Calculated properties

Task: estimate the HSE06 result for monoclinic GeO₈Ti₂Zr in P2, #3.
Answer: calculated smallest direct gap 4.269 eV

Task: estimate the PBEsol result for Y2PbSnO6 in R32.
Answer: hole mass (harmonic mean over directions) 2.655 m_e

Task: estimate the MEAM (force field) result for tetragonal Co₇Fe₈Ni in P4/mmm, #123.
Answer: volume 12 Å³/atom

Q: What does rev-vdW-DF2 give for a free-standing 2D crystal of BN (+3% biaxial strain in its plane)?
A: The ionization energy is 6.1 eV.

Task: estimate the PBEsol result for Pb2MoWO8 in I-4 (-3% uniaxial strain along [110], other dimensions held) (remark: doubtful).
Answer: hole mass (harmonic mean over directions) 1.219 m_e

Q: What does SevenNet-l3i5 (machine-learned potential) give for MgZrInC in P-6m2?
A: The energy of formation is -0.3 eV/atom.

Task: estimate the SevenNet-0 (machine-learned potential) result for trigonal As₂GaIn₅N₄ in P31m, #157.
Answer: elastic constant C44 21.41 GPa, Poisson's ratio (Hill average) 0.366, Vickers hardness (empirical estimate) 3.565 GPa, longitudinal speed of sound in a polycrystal 4.255 km/s, transverse speed of sound in a polycrystal 1.954 km/s and elastic Debye temperature 245.6 K

Q: What does SevenNet-0 (machine-learned potential) give for monoclinic Mg₄SSeTe₂ in Pm, #6?
A: The energy of formation is -1.1 eV/atom.

Task: estimate the Stillinger-Weber (force field) result for monoclinic Hg₅S₅SeZn in P2, #3.
Answer: shear modulus (Hill average) 22.22 GPa, Young's modulus (Hill average) 59.89 GPa, Poisson's ratio (Hill average) 0.348, longitudinal speed of sound in a polycrystal 3.603 km/s, transverse speed of sound in a polycrystal 1.740 km/s and elastic Debye temperature 200.0 K

Q: What does PBEsol give for tetragonal FeNiPt₂ in P4/mmm, #123?
A: The net moment is 1.2 μB/atom.

Task: estimate the r2SCAN result for monoclinic GeNi₂Pd₂Si₃ in Pm, #6 (+0.75% biaxial strain in the (010) plane).
Answer: lattice constant a 5.486 Å, lattice constant b 3.380 Å, lattice constant c 5.971 Å, density 7.305 g/cm³, mean distance to the nearest neighbour 2.365 Å and shortest distance from Ge to its first shell of neighbours 2.412 Å

Q: What does SCAN give for cubic FeLaSe₃ in Pm3̄m, #221?
A: The density of states within about 0.2 eV of the Fermi level is 0.715 states/eV per atom, the spin polarisation near the Fermi level is -64.48 % and the largest spin moment on one atom is 3.107 μB.

Q: What does PBE give for hexagonal AgLaZn in P6̄m2, #187 (+1% uniaxial strain along [11-20])?
A: The density of states within about 0.2 eV of the Fermi level is 0.764 states/eV per atom, the energy relative to the unstrained cell is 0.373 meV/atom and the uniaxial stress, positive in tension is 0.622 GPa.

Task: estimate the r2SCAN+rVV10 result for anti-K2NiF4-type Ca₄OP₂.
Answer: elastic constant C33 134.9 GPa, elastic constant C44 44.25 GPa, Poisson's ratio (Hill average) 0.208, longitudinal speed of sound in a polycrystal 7.143 km/s, transverse speed of sound in a polycrystal 4.337 km/s and elastic Debye temperature 513.8 K

Task: estimate the bond-order (force field) result for cubic TeZn in F4̄3m, #216.
Answer: volume 27 Å³/atom
As measured, TeZn (F-43m) has a volume of 28.22 Å³/atom (diffraction).

Q: What does optB88-vdW give for CuGaTe2 in R3m?
A: The density of states within about 0.2 eV of the Fermi level is 0.564 states/eV per atom and the mean Fermi velocity is 6.031 10⁵ m/s.

Task: estimate the PBE result for HfZrO4 in Cmmm (remark: doubtful: it includes the strain energy of another functional's geometry).
Answer: energy of formation -3.4 eV/atom

Task: estimate the MACE-MPA-0 (machine-learned potential) result for double perovskite Ba₂NiO₆W (+2.25% shear strain between [110] and [001]).
Answer: energy relative to the unstrained cell 1.791 meV/atom and shear stress 1.849 GPa

Q: What does MACE-MPA-0 (machine-learned potential) give for monoclinic BiKO₆Zr₂ in C2/m, #12?
A: The shear modulus (Hill average) is 30.78 GPa and the Young's modulus (Hill average) is 82.63 GPa.

Q: What does PBEsol give for hexagonal MgMn₆Sn₆ in P6/mmm, #191 (-1.5% biaxial strain in the (0001) plane, other dimensions held)?
A: The calculated band gap is 0.0 eV.

Q: What does PBE+U give for huntite-type B₄Fe₃HoO₁₂ in R32, #155?
A: The lattice constant a is 9.616 Å and the lattice constant c is 7.647 Å.

Task: estimate the PBE+D3(BJ) result for orthorhombic ISSb in Pnma, #62 (+2.25% uniaxial strain along [001]).
Answer: hole mass (harmonic mean over directions) 0.565 m_e, energy relative to the unstrained cell 1.003 meV/atom and uniaxial stress, positive in tension 0.503 GPa

Q: What does PBEsol give for monoclinic O₆Sr₂WZn in P2₁/c, #14 (remark: doubtful)?
A: The hole mass (harmonic mean over directions) is 0.801 m_e.

Q: What does PBE give for PbGeCO in P3m1?
A: The mean Fermi velocity is 2.953 10⁵ m/s.